First-principles data

* PdAlSb in F-43m: optPBE-vdW average volume per atom 20.9 Å³ per atom
* B1 Ca1 Ir1 in P6̄m2: rVV10 average volume per atom 17.2 Å³ per atom
* Mo1 Si1 in P4/nmm: r2SCAN meta-GGA average volume per atom 14.0 Å³ per atom
* SbF3 in Ama2, at 2 GPa: HSE06+D3 average volume per atom 15.1 Å³ per atom; vs observed: SbF3 (Ama2) at ambient pressure: volume 16.76 Å³/atom (diffraction)